First-principles data

α-quartz germanium dioxide (#152); r²SCAN+rVV10; bulk modulus B_0 44 GPa [measured: bulk modulus = 39.2 GPa (single crystal, high-pressure single-crystal X-ray diffraction)]
CrMn8Ni9Al18 (C2/m); r2SCAN; enthalpy of formation -0.48 eV atom⁻¹
CdHfO3 (R-3); r2SCAN; volume per atom 13.1 Å3/atom
In8SbP7 (F-43m); r2SCAN; net spin moment 0.00 μB/atom